First-principles data

Within HSE06 hybrid DFT, TlScSe2 (#166) is found to have a mean atomic volume of 26.2 Å³ per atom.
As measured, Bi2Ti2O7 (Fd-3m) has a band gap of 2.9 eV (powder). Within HSE06 hybrid DFT, Bi2Ti2O7 (Ima2) is found to have a computed band gap Eg of 3.75 eV.
Within BSE on r2SCAN, KOF (#107) is found to have an O K-edge XLD of 23.04 Mb and a BSE depth of the lowest-energy O K-edge XAS peak below the CBM of 8.1 eV.
Within rev-vdW-DF2, Cs4Ba3Bi(CO3)4SeF3 (#187) is found to have a crystal density of 4.53 g/cm³ and a signed distance to the hull of all other phases (positive above) of 31 meV atom⁻¹.
Within perturbation theory (r2SCAN), NaAlSb4 (#62) (temperature: 600, bands: hse06, carriers: electrons, doping: 19) is found to have an ε_inf specified in the AMSET settings of 13.6.
Cd2Te3O8 (#1) was studied in r2SCAN meta-GGA, where its modulus of rigidity equals 17 GPa and its Young's modulus E equals 43 GPa.
Within G0W0 from r2SCAN (with r2SCAN's spin-orbit coupling added), Zn5BeSe4Br4 (#16) is found to have a computed G0W0+SOC direct band gap of 3.28 eV and a computed Eg,dir − Eg (G0W0+SOC) of 0.00 eV.
Within r2SCAN+rVV10, PbAl9P9Te2S36 (P1) is found to have a computed band gap Eg of 1.24 eV.
As measured, InGa4N5 (alloy, P63mc) has a thermal conductivity of 4.7 W/(m K) (film, doped, 125 nm, along c, 295 K, time-domain thermoreflectance). InGa4N5 (I-4m2) (temperature: 300) was studied in r2SCAN meta-GGA, where its r2SCAN BTE lattice thermal conductivity along c at 300 K equals 57.20 W/(m·K).
Within r2SCAN meta-GGA, La2HfO5 (Pnma) is found to have a mean atomic volume of 16.4 Å³ per atom.
Within r2SCAN meta-GGA, MgAu4Cd3 (Im-3m) is found to have a root-mean-square Fermi speed ⟨v_F²⟩^(1/2) of 14.58 10⁵ m/s.
Tl2BiInS4 (R-3m) was studied in r2SCAN meta-GGA, where its crystal density equals 6.94 g/cm³, its signed distance to the hull of all other phases (positive above) equals 15 meV atom⁻¹ and its cohesive energy per atom equals 3.17 eV atom⁻¹.
CaCu2O3 (Cmmm) was studied in r2SCAN+U, where its incompressibility equals 120 GPa.
Within PBE0, Ca3ZrTi2Si3O15 (#15) is found to have an ε(0) of 27.5.
Within r2SCAN meta-GGA, CsTaMoReTe3 (#11) is found to have a computed band gap Eg of 0.00 eV.
Ag4S5 (#156) (without spin polarization) was studied in r2SCAN+rVV10, where its crystal density equals 5.43 g/cm³, its cohesive energy per atom equals 2.87 eV atom⁻¹ and its N(EF) equals 0.993 per eV per atom.
In the lab, HgS (F-43m) shows a volume of 25.05 Å³/atom (diffraction). mercury(II) sulfide (#62) was studied in r2SCAN+D4, where its mean atomic volume equals 24.9 Å³ per atom.
In experiments on MgWO4 (wolframite, monoclinic, P2/c), the band gap is 4.06 eV. Within r2SCANh, magnesium wolframate (#12) is found to have a computed band gap Eg of 5.72 eV.
Ag4La4In2Te9 (C2/m) (temperature: 300) was studied in Boltzmann equation in PET-MAD, on a structure that the potential relaxed and DFT didn't, where its average phonon linewidth-to-frequency ratio at 300 K from the Boltzmann transport equation with a machine-learned interatomic potential equals 10.88 %.
Pt5HgZn4 (#123) was studied in r2SCAN meta-GGA, where its mean atomic volume equals 14.8 Å³ per atom.
Within Boltzmann equation in PET-MAD, on a structure that the potential relaxed and DFT didn't, Ca2Pt3O8 (R-3m) (temperature: 300) is found to have a direction-averaged lattice thermal conductivity at 300 K from the phonon BTE with a machine-learning interatomic potential of 22.00 W/(m·K), a highest principal lattice thermal conductivity at 300 K from the Peierls–Boltzmann equation with a machine-learned force field of 26.53 W/(m·K), a LTC in the most thermally resistive direction at 300 K from the phonon Boltzmann equation with MLIP force constants of 12.95 W/(m·K), a κL anisotropy (max/min) at 300 K from the phonon BTE with an ML potential of 2.05, an orientation-averaged phonon thermal conductivity at 300 K excluding phonon-isotope scattering (BTE with MLIP force constants) of 22.22 W/(m·K) and an average phonon linewidth-to-frequency ratio at 300 K from the Boltzmann transport equation with a machine-learned interatomic potential of 0.78 %.
RuTeSe (#31) was studied in HSE06 hybrid DFT, where its computed band gap Eg equals 1.34 eV.
Within r2SCAN+rVV10, LaIr4Sn3Sb9 (#146) is found to have a mean atomic volume of 23.9 Å³ per atom.
BaCeAs2 (Fd-3m) was studied in r2SCAN meta-GGA, where its crystal density equals 5.70 g/cm³, its signed distance to the hull of all other phases (positive above) equals 37 meV atom⁻¹ and its cohesive energy per atom equals 4.43 eV atom⁻¹.
Within HSE06 hybrid DFT, Zn2PdO3 (P-4m2) is found to have a computed smallest direct gap of 1.83 eV.
Within an optimally tuned hybrid (PBE-based), BONH2 (#33) is found to have a computed difference between the minimum direct gap and the fundamental gap with the optimally tuned hybrid functional of 0.00 eV, a tuned SR EXX fraction of 34.5 % and a ⟨r²⟩ − ⟨r⟩² of the Wannier function used for tuning of 0.84 Å².
Within HSE06 hybrid DFT, ZnCo2S4 (Fd-3m) is found to have a computed smallest direct gap of 2.49 eV.
As measured, Ca3WO6 (P21/c) has a band gap of 3.6 eV (powder, diffuse reflectance). Within HSE06 hybrid DFT, Ca3WO6 (P21/c) is found to have a computed band gap Eg of 4.76 eV.
Within r2SCAN meta-GGA, Y3Al3Cr2O12 (#230) is found to have a ΔEf of -3.35 eV atom⁻¹.
Within r2SCAN meta-GGA, Al3Te5 (#4) is found to have a ΔEf of -0.44 eV atom⁻¹.
Within r2SCAN meta-GGA, Hf8C3N2 (#12) is found to have a ΔEf of -1.16 eV atom⁻¹.
Within r2SCAN meta-GGA, Sc7B10S2 (P-6m2) is found to have a mean atomic volume of 11.5 Å³ per atom.